C4H8N2O2 (Pbca): calculated and measured properties

Volume
- calculated, r2SCAN+rVV10: 8.13 Å³/atom
- measured: 8.46 Å³/atom (113 K, diffraction)